DFT results

When Hf₄CN₃ (No. 166) is calculated with DFT-r2SCAN, the ΔHf is -1.82 eV/atom.

We ran DFT-PBE on the Mg-Sn-Bi compound MgSnBi₂ (No. 160) and found that its ΔHf is 0.02 eV/atom.

We ran DFT-PBEsol on LuYTa₂O₈ (lutetium yttrium tantalum oxide) (No. 5) (remark: doubtful: it includes the strain energy of another functional's geometry) and found that its ΔHf is -3.37 eV/atom.

When CsFeGaF₆ (cesium iron gallium fluoride) (No. 74) is calculated with PBE+U, the ΔHf is -2.93 eV/atom.

We ran DFT-PBEsol on Mo₂PtSe₂Te₄ (No. 156) (remark: doubtful: it includes the strain energy of another functional's geometry) and found that its ΔHf is -0.17 eV/atom.

When ordered ReS₀.₅Se₁.₅ (No. 156) is calculated with rev-vdW-DF2, the ΔHf is -0.16 eV/atom.

We ran LAK on TaWC₂ (tantalum tungsten carbide) (No. 166) (remark: doubtful: it includes the strain energy of another functional's geometry) and found that its ΔHf is -0.14 eV/atom.

We ran PBE+D3(BJ) on W₃VSe₆Te₂ (No. 25) and found that its ΔHf is -0.45 eV/atom.

We ran DFT-PBEsol on L12 VPd₃ and found that its ΔHf is -0.24 eV/atom.

We ran DFT (LDA) on Zn₃InScO₆ (zinc indium scandium oxide) (No. 160) and found that its ΔHf is -2.35 eV/atom.

We ran LAK on CZTS (No. 121) (remark: doubtful: it includes the strain energy of another functional's geometry) and found that its ΔHf is -0.66 eV/atom. When Cu2ZnSnS4 (I-4) is measured, the formation enthalpy is -0.606 eV per atom (at 298 K, by reaction calorimetry from simple sulphides).

We ran DFT (LDA) on LiNbO3-type zinc metatitanate (remark: doubtful: it includes the strain energy of another functional's geometry) and found that its ΔHf is -2.69 eV/atom. In experiments on ZnTiO3 (R-3), the formation enthalpy is -309.1 kcal/mol (298 K).

We ran DFT-PBEsol on the Mo-Ag compound MoAg (No. 51) and found that its ΔHf is 0.48 eV/atom.

We ran DFT (LDA) on an atomically thin sheet of tungsten diselenide and found that its ΔHf is -0.56 eV/atom.

When SnPbSi₂O₈ (No. 44) is calculated with MACE-MPA-0+D3(BJ) (machine-learned potential), the ΔHf is -2.03 eV/atom.

When HfMnSi₂ (hafnium manganese silicide) (No. 31) is calculated with DFT (LDA) (remark: doubtful: it includes the strain energy of another functional's geometry), the ΔHf is -0.58 eV/atom.